DFT results

compound, symmetry, system, functional, remark, result, measured
Hf3N4, "C2/m, No. 12", -, PET-OMAD-S (machine-learned potential), -, V/N 12.9 A^3/atom, Hf3N4 (I-43d): volume 10.75 Å³/atom (diffraction)
chalcopyrite ZnSiAs2, -, at 0.5 GPa, HSE06 hybrid DFT, -, calculated Eg^dir 1.786 eV, "ZnSiAs2 (I-42d) at ambient pressure: smallest direct gap 2.12 eV (300 K, reflectance spectra)"
ordered NiTe0.25S0.75, "Pm, No. 6", +1.5% uniaxial strain along [100], r2SCAN+rVV10+SOC, -, calculated E_gap 0.00 eV, -
D019 MoRh3, -, -, vdW-DF-C09, doubtful: it includes the strain energy of another functional's geometry, ΔEf -0.27 eV per atom, -
ordered Ga0.2Al0.8P, "I-4, No. 82", -, BEEF-vdW, -, V/N 20.9 A^3/atom, -
SrMgSb, "I4/mmm, No. 139", at 8 GPa, GGA-PBEsol, without LO-TO splitting, maximum zone-center phonon frequency (no LO-TO splitting) 274 cm⁻¹, -
Ag2Bi2SeSF4, "Amm2, No. 38", -, GGA-PBEsol, -, electron effective mass m* 0.62 m_0, -
CdSnAsSb, "R3m, No. 160", -, r2SCAN meta-GGA, -, V/N 31.7 A^3/atom, -
CuPtSb, "F-43m, No. 216", -, GGA-PBEsol, without LO-TO splitting, maximum zone-center phonon frequency (no LO-TO splitting) 178 cm⁻¹, -
ordered In0.2Ga0.2Al0.6N, "Imm2, No. 44", -, r2SCAN meta-GGA, -, V/N 11.5 A^3/atom, -
In3SbSeS, "Cmcm, No. 63", -, GGA-PBEsol, -, D(E) averaged from about 0.4 eV below to about 0.4 eV above EF 0.319 states/eV per atom; maximum phonon frequency at Γ (simulation cell) 225.4 cm⁻¹, -
RbCdTlCl6, "P312, No. 149", on the lattice of CsCdTlCl6, GGA-PBEsol, -, calculated Eg^dir 2.426 eV, -
wurtzite CdS, -, +1% uniaxial strain along [0001], r2SCAN meta-GGA, -, calculated E_gap 1.60 eV, "unstrained CdS (hexagonal, P63mc): band gap 2.42 eV"
Sr2Bi2O7, Imma, -1% biaxial strain in the (010) plane, MACE-MPA-0 (machine-learned potential), without LO-TO splitting, maximum zone-center phonon frequency (no LO-TO splitting) 648 cm⁻¹, -
YIn2GaN4, "P-42m, No. 111", on the lattice of YScIn2N4, r2SCAN meta-GGA, without LO-TO splitting, maximum zone-center phonon frequency (no LO-TO splitting) 590 cm⁻¹, -
MgHf2Au3, "P4/mmm, No. 123", -, HSE06 hybrid DFT, without LO-TO splitting, maximum zone-center phonon frequency (no LO-TO splitting) 227 cm⁻¹, -
AgSiSb, "R3m, No. 160", -, HSE06 hybrid DFT, -, calculated Eg^dir 2.135 eV, -
MnMoCo2, "P4/mmm, No. 123", -, r2SCAN meta-GGA, doubtful, D(E) averaged from about 0.4 eV below to about 0.4 eV above EF 0.708 states/eV per atom; spin polarization P close to the Fermi level 1.43 %; maximum phonon frequency at Γ (simulation cell) 291.9 cm⁻¹; highest spin moment of any atom 3.265 μ_B, -
Sr5SSe4, I4/mmm, at 3 GPa, r2SCAN+D4, -, "relative permittivity εr (electronic contribution, averaged over directions) 4.728; orientationally averaged refractive index in the long-wavelength limit 2.174; linear birefringence (e-ray index minus o-ray index) -0.002", -
Cd2Sc3InO8, "R-3m, No. 166", -2.4% biaxial strain in the (0001) plane, GGA-PBEsol, without LO-TO splitting, maximum zone-center phonon frequency (no LO-TO splitting) 636 cm⁻¹, -
zinc-blende CdTe, -, -1.6% uniaxial strain along [110], PBEsol+D3, without LO-TO splitting, maximum zone-center phonon frequency (no LO-TO splitting) 159 cm⁻¹, unstrained CdTe (F-43m): highest zone-centre phonon 141 cm⁻¹ (Raman scattering)
Ga3AlAsSb3, P3m1, -, GGA-PBEsol, -, lowest optical-branch frequency at the BZ center (negative for an imaginary mode) 36.54 cm⁻¹, -
LaSc2In3, P4/mmm, -, HSE06 hybrid DFT, -, D(E) averaged from about 0.4 eV below to about 0.4 eV above EF 0.531 states/eV per atom, -
CsK2Cl3, "P-3m1, No. 164", -, DFT-LDA, doubtful: it includes the strain energy of another functional's geometry, ΔEf -2.10 eV per atom, -